* cementite (Fe3C) (Pnma): r²SCAN0 volume 10.5 Å³ per atom [experimental value: volume = 9.66 Å³/atom (40 K, diffraction)]
* Ni2TiAl (Fm-3m, no. 225): rev-vdW-DF2 volume 12.6 Å³ per atom